{"formula": "ZrCu", "sg": "P4/nmm", "measured": "ZrCu (amorphous): linear thermal expansion coefficient = 8.2 10⁻⁶/K (298 K, thermoelastic internal friction peak)", "xc": "r2SCAN, quasi-harmonic to first order", "mean linear thermal expansion at 300 K by r2SCAN [10⁻⁶/K]": 9.9, "mean linear thermal expansion from 300 to 1000 K by r2SCAN [10⁻⁶/K]": 10.4, "mean Grüneisen parameter at 300 K by r2SCAN": 1.54, "thermal pressure coefficient at 300 K by r2SCAN [MPa/K]": 3.57}
{"formula": "gadolinium digermanate", "sg": "Fd-3m, #227", "xc": "r2SCAN, quasi-harmonic to first order", "mean linear thermal expansion at 300 K by r2SCAN [10⁻⁶/K]": 7.3, "mean linear thermal expansion from 300 to 1000 K by r2SCAN [10⁻⁶/K]": 8.7, "mean Grüneisen parameter at 300 K by r2SCAN": 1.64, "thermal pressure coefficient at 300 K by r2SCAN [MPa/K]": 4.50}
{"formula": "cubic barium difluoride", "measured": "Grüneisen parameter = 1.8 (298 K)", "xc": "r2SCAN, quasi-harmonic to first order", "mean linear thermal expansion at 300 K by r2SCAN [10⁻⁶/K]": 18.0, "mean linear thermal expansion from 300 to 1000 K by r2SCAN [10⁻⁶/K]": 18.9, "mean Grüneisen parameter at 300 K by r2SCAN": 1.65, "thermal pressure coefficient at 300 K by r2SCAN [MPa/K]": 3.20}
{"formula": "gold germanide (AuGe2)", "sg": "Pbca, #61", "xc": "r2SCAN, quasi-harmonic to first order", "mean linear thermal expansion at 300 K by r2SCAN [10⁻⁶/K]": 12.6, "mean linear thermal expansion from 300 to 1000 K by r2SCAN [10⁻⁶/K]": 13.2, "mean Grüneisen parameter at 300 K by r2SCAN": 1.67, "thermal pressure coefficient at 300 K by r2SCAN [MPa/K]": 3.41, "thermal expansion along a at 300 K by r2SCAN [10⁻⁶/K]": 14.7, "thermal expansion along b at 300 K by r2SCAN [10⁻⁶/K]": 14.2}
{"formula": "lutetium orthoaluminate", "sg": "Pnma, #62", "xc": "r2SCAN, quasi-harmonic to first order", "mean linear thermal expansion at 300 K by r2SCAN [10⁻⁶/K]": 7.1, "mean linear thermal expansion from 300 to 1000 K by r2SCAN [10⁻⁶/K]": 8.7, "mean Grüneisen parameter at 300 K by r2SCAN": 1.52, "thermal pressure coefficient at 300 K by r2SCAN [MPa/K]": 4.56}
{"formula": "Fe-Co-Ga compound FeCoGa", "sg": "P-3m1, #164", "xc": "r2SCAN, quasi-harmonic to first order", "mean linear thermal expansion at 300 K by r2SCAN [10⁻⁶/K]": 12.7, "mean linear thermal expansion from 300 to 1000 K by r2SCAN [10⁻⁶/K]": 13.3, "mean Grüneisen parameter at 300 K by r2SCAN": 1.83, "thermal pressure coefficient at 300 K by r2SCAN [MPa/K]": 5.97}
{"formula": "BeSiO3", "sg": "Ibam", "xc": "r2SCAN, quasi-harmonic to first order", "mean linear thermal expansion at 300 K by r2SCAN [10⁻⁶/K]": 3.6, "mean linear thermal expansion from 300 to 1000 K by r2SCAN [10⁻⁶/K]": 5.9, "mean Grüneisen parameter at 300 K by r2SCAN": 0.42, "thermal pressure coefficient at 300 K by r2SCAN [MPa/K]": 0.94}
{"formula": "thorium dicarbide", "sg": "I4/mmm, #139", "measured": "ThC2 (C2/c): linear thermal expansion coefficient = 8.5 10⁻⁶/K (298 K)", "xc": "r2SCAN, quasi-harmonic to first order", "mean linear thermal expansion at 300 K by r2SCAN [10⁻⁶/K]": 7.3, "mean linear thermal expansion from 300 to 1000 K by r2SCAN [10⁻⁶/K]": 8.2, "mean Grüneisen parameter at 300 K by r2SCAN": 1.51, "thermal pressure coefficient at 300 K by r2SCAN [MPa/K]": 3.12}
{"formula": "beryl (Be3Al2Si6O18)", "measured": "linear thermal expansion coefficient = 1 10⁻⁶/K (beryl), Grüneisen parameter = 0.09 (beryl, 298 K)", "xc": "r2SCAN, quasi-harmonic to first order", "mean linear thermal expansion at 300 K by r2SCAN [10⁻⁶/K]": 0.3, "mean linear thermal expansion from 300 to 1000 K by r2SCAN [10⁻⁶/K]": 1.9, "mean Grüneisen parameter at 300 K by r2SCAN": 0.09, "thermal pressure coefficient at 300 K by r2SCAN [MPa/K]": 0.18}
{"formula": "rutile chromium(IV) oxide", "measured": "linear thermal expansion coefficient = -15 10⁻⁶/K (along c)", "xc": "r2SCAN, quasi-harmonic to first order", "mean linear thermal expansion at 300 K by r2SCAN [10⁻⁶/K]": 5.8, "mean linear thermal expansion from 300 to 1000 K by r2SCAN [10⁻⁶/K]": 7.6, "mean Grüneisen parameter at 300 K by r2SCAN": 1.35, "thermal pressure coefficient at 300 K by r2SCAN [MPa/K]": 4.27}
{"formula": "zirconium tin oxide (ZrSn3O8)", "sg": "Immm, #71", "xc": "r2SCAN, quasi-harmonic to first order", "mean linear thermal expansion at 300 K by r2SCAN [10⁻⁶/K]": 3.2, "mean linear thermal expansion from 300 to 1000 K by r2SCAN [10⁻⁶/K]": 4.4, "mean Grüneisen parameter at 300 K by r2SCAN": 0.75, "thermal pressure coefficient at 300 K by r2SCAN [MPa/K]": 1.90}
{"formula": "B20 manganese silicide", "sg": "P2_13, #198", "xc": "r2SCAN, quasi-harmonic to first order", "mean linear thermal expansion at 300 K by r2SCAN [10⁻⁶/K]": 9.4, "mean linear thermal expansion from 300 to 1000 K by r2SCAN [10⁻⁶/K]": 10.4, "mean Grüneisen parameter at 300 K by r2SCAN": 1.61, "thermal pressure coefficient at 300 K by r2SCAN [MPa/K]": 4.89}
{"formula": "α-YPS", "measured": "Y2Si2O7 (β, C2/m): linear thermal expansion coefficient = 3.88 10⁻⁶/K (ceramic, 298 to 1373 K)", "xc": "r2SCAN, quasi-harmonic to first order", "mean linear thermal expansion at 300 K by r2SCAN [10⁻⁶/K]": 5.6, "mean linear thermal expansion from 300 to 1000 K by r2SCAN [10⁻⁶/K]": 6.9, "mean Grüneisen parameter at 300 K by r2SCAN": 0.94, "thermal pressure coefficient at 300 K by r2SCAN [MPa/K]": 2.21}
{"formula": "Mn-Cu compound MnCu3", "sg": "Pm-3m, #221", "xc": "r2SCAN, quasi-harmonic to first order", "mean linear thermal expansion at 300 K by r2SCAN [10⁻⁶/K]": 15.8, "mean linear thermal expansion from 300 to 1000 K by r2SCAN [10⁻⁶/K]": 16.4, "mean Grüneisen parameter at 300 K by r2SCAN": 1.97, "thermal pressure coefficient at 300 K by r2SCAN [MPa/K]": 6.29}
{"formula": "Pd-Ag compound PdAg", "sg": "P6_3/mmc, #194", "xc": "r2SCAN, quasi-harmonic to first order", "mean linear thermal expansion at 300 K by r2SCAN [10⁻⁶/K]": 14.7, "mean linear thermal expansion from 300 to 1000 K by r2SCAN [10⁻⁶/K]": 15.2, "mean Grüneisen parameter at 300 K by r2SCAN": 2.41, "thermal pressure coefficient at 300 K by r2SCAN [MPa/K]": 6.10}
{"formula": "Lu-Fe-Co compound Lu2FeCo3", "sg": "P4_332, #212", "xc": "r2SCAN, quasi-harmonic to first order", "mean linear thermal expansion at 300 K by r2SCAN [10⁻⁶/K]": 11.8, "mean linear thermal expansion from 300 to 1000 K by r2SCAN [10⁻⁶/K]": 12.2, "mean Grüneisen parameter at 300 K by r2SCAN": 1.62, "thermal pressure coefficient at 300 K by r2SCAN [MPa/K]": 4.34}
{"formula": "thorium osmium phosphide (ThOs2P2)", "sg": "Pnma, #62", "xc": "r2SCAN, quasi-harmonic to first order", "mean linear thermal expansion at 300 K by r2SCAN [10⁻⁶/K]": 6.7, "mean linear thermal expansion from 300 to 1000 K by r2SCAN [10⁻⁶/K]": 7.2, "mean Grüneisen parameter at 300 K by r2SCAN": 1.96, "thermal pressure coefficient at 300 K by r2SCAN [MPa/K]": 4.37}
{"formula": "sinoite (disilicon dinitride oxide)", "measured": "linear thermal expansion coefficient = 4.3 10⁻⁶/K (ceramic, 298 to 1273 K)", "xc": "r2SCAN, quasi-harmonic to first order", "mean linear thermal expansion at 300 K by r2SCAN [10⁻⁶/K]": 1.1, "mean linear thermal expansion from 300 to 1000 K by r2SCAN [10⁻⁶/K]": 2.6, "mean Grüneisen parameter at 300 K by r2SCAN": 0.24, "thermal pressure coefficient at 300 K by r2SCAN [MPa/K]": 0.45}
{"formula": "NiZn2", "sg": "Cmcm", "xc": "r2SCAN, quasi-harmonic to first order", "mean linear thermal expansion at 300 K by r2SCAN [10⁻⁶/K]": 15.9, "mean linear thermal expansion from 300 to 1000 K by r2SCAN [10⁻⁶/K]": 16.6, "mean Grüneisen parameter at 300 K by r2SCAN": 2.07, "thermal pressure coefficient at 300 K by r2SCAN [MPa/K]": 6.68}
{"formula": "LHO pyrochlore", "measured": "linear thermal expansion coefficient = 8.76 10⁻⁶/K", "xc": "r2SCAN, quasi-harmonic to first order", "mean linear thermal expansion at 300 K by r2SCAN [10⁻⁶/K]": 9.0, "mean linear thermal expansion from 300 to 1000 K by r2SCAN [10⁻⁶/K]": 10.0, "mean Grüneisen parameter at 300 K by r2SCAN": 1.97, "thermal pressure coefficient at 300 K by r2SCAN [MPa/K]": 4.65}
{"formula": "La-Rh-Sn compound LaRhSn", "sg": "P-62m, #189", "xc": "r2SCAN, quasi-harmonic to first order", "mean linear thermal expansion at 300 K by r2SCAN [10⁻⁶/K]": 12.7, "mean linear thermal expansion from 300 to 1000 K by r2SCAN [10⁻⁶/K]": 13.0, "mean Grüneisen parameter at 300 K by r2SCAN": 2.09, "thermal pressure coefficient at 300 K by r2SCAN [MPa/K]": 3.73}
{"formula": "protactinium cobalt carbide (PaCoC2)", "sg": "P4/nmm, #129", "xc": "r2SCAN, quasi-harmonic to first order", "mean linear thermal expansion at 300 K by r2SCAN [10⁻⁶/K]": 7.3, "mean linear thermal expansion from 300 to 1000 K by r2SCAN [10⁻⁶/K]": 8.5, "mean Grüneisen parameter at 300 K by r2SCAN": 1.93, "thermal pressure coefficient at 300 K by r2SCAN [MPa/K]": 5.52}
{"formula": "Cu-Ga compound Cu3Ga", "sg": "P6_3/mmc, #194", "xc": "r2SCAN, quasi-harmonic to first order", "mean linear thermal expansion at 300 K by r2SCAN [10⁻⁶/K]": 16.9, "mean linear thermal expansion from 300 to 1000 K by r2SCAN [10⁻⁶/K]": 17.6, "mean Grüneisen parameter at 300 K by r2SCAN": 2.26, "thermal pressure coefficient at 300 K by r2SCAN [MPa/K]": 7.35}
{"formula": "Hf-Ti-Ta-Al compound HfTiTa2Al3", "sg": "P-6m2, #187", "xc": "r2SCAN, quasi-harmonic to first order", "mean linear thermal expansion at 300 K by r2SCAN [10⁻⁶/K]": 7.6, "mean linear thermal expansion from 300 to 1000 K by r2SCAN [10⁻⁶/K]": 8.2, "mean Grüneisen parameter at 300 K by r2SCAN": 1.52, "thermal pressure coefficient at 300 K by r2SCAN [MPa/K]": 3.38}
{"formula": "TcMn3Si4", "sg": "R3", "xc": "r2SCAN, quasi-harmonic to first order", "mean linear thermal expansion at 300 K by r2SCAN [10⁻⁶/K]": 8.5, "mean linear thermal expansion from 300 to 1000 K by r2SCAN [10⁻⁶/K]": 9.1, "mean Grüneisen parameter at 300 K by r2SCAN": 1.42, "thermal pressure coefficient at 300 K by r2SCAN [MPa/K]": 4.14}
{"formula": "La4BaSi3O13", "sg": "P6_3, #173", "xc": "r2SCAN, quasi-harmonic to first order", "mean linear thermal expansion at 300 K by r2SCAN [10⁻⁶/K]": 8.0, "mean linear thermal expansion from 300 to 1000 K by r2SCAN [10⁻⁶/K]": 9.0, "mean Grüneisen parameter at 300 K by r2SCAN": 1.35, "thermal pressure coefficient at 300 K by r2SCAN [MPa/K]": 2.85}
{"formula": "HoBO3", "sg": "R-3c", "xc": "r2SCAN, quasi-harmonic to first order", "mean linear thermal expansion at 300 K by r2SCAN [10⁻⁶/K]": 2.7, "mean linear thermal expansion from 300 to 1000 K by r2SCAN [10⁻⁶/K]": 3.7, "mean Grüneisen parameter at 300 K by r2SCAN": 0.51, "thermal pressure coefficient at 300 K by r2SCAN [MPa/K]": 1.19}
{"formula": "magnesium gallium oxide (Mg6GaO8)", "sg": "Fm-3m, #225", "xc": "r2SCAN, quasi-harmonic to first order", "mean linear thermal expansion at 300 K by r2SCAN [10⁻⁶/K]": 11.6, "mean linear thermal expansion from 300 to 1000 K by r2SCAN [10⁻⁶/K]": 14.0, "mean Grüneisen parameter at 300 K by r2SCAN": 1.53, "thermal pressure coefficient at 300 K by r2SCAN [MPa/K]": 4.93}
{"formula": "calcium thorium niobium oxide (CaThNb2O8)", "sg": "C2, #5", "xc": "r2SCAN, quasi-harmonic to first order", "mean linear thermal expansion at 300 K by r2SCAN [10⁻⁶/K]": 13.0, "mean Grüneisen parameter at 300 K by r2SCAN": 1.84, "thermal pressure coefficient at 300 K by r2SCAN [MPa/K]": 4.48, "thermal expansion along a at 300 K by r2SCAN [10⁻⁶/K]": -7.7, "thermal expansion along b at 300 K by r2SCAN [10⁻⁶/K]": 16.4, "thermal expansion along c at 300 K by r2SCAN [10⁻⁶/K]": 26.1}
{"formula": "magnesium nickel oxide (MgNiO3)", "sg": "R-3, #148", "xc": "r2SCAN, quasi-harmonic to first order", "mean linear thermal expansion at 300 K by r2SCAN [10⁻⁶/K]": 6.9, "mean linear thermal expansion from 300 to 1000 K by r2SCAN [10⁻⁶/K]": 9.0, "mean Grüneisen parameter at 300 K by r2SCAN": 1.20, "thermal pressure coefficient at 300 K by r2SCAN [MPa/K]": 3.69}
{"formula": "GeSi2", "sg": "R-3m, #166", "xc": "r2SCAN, quasi-harmonic to first order", "mean linear thermal expansion at 300 K by r2SCAN [10⁻⁶/K]": 4.0, "mean linear thermal expansion from 300 to 1000 K by r2SCAN [10⁻⁶/K]": 4.9, "mean Grüneisen parameter at 300 K by r2SCAN": 0.63, "thermal pressure coefficient at 300 K by r2SCAN [MPa/K]": 1.05, "thermal expansion along a at 300 K by r2SCAN [10⁻⁶/K]": 3.9, "thermal expansion along b at 300 K by r2SCAN [10⁻⁶/K]": 3.9}
{"formula": "ScRhB2O6", "sg": "R-3, #148", "xc": "r2SCAN, quasi-harmonic to first order", "mean linear thermal expansion at 300 K by r2SCAN [10⁻⁶/K]": 4.5, "mean linear thermal expansion from 300 to 1000 K by r2SCAN [10⁻⁶/K]": 5.9, "mean Grüneisen parameter at 300 K by r2SCAN": 0.94, "thermal pressure coefficient at 300 K by r2SCAN [MPa/K]": 2.48}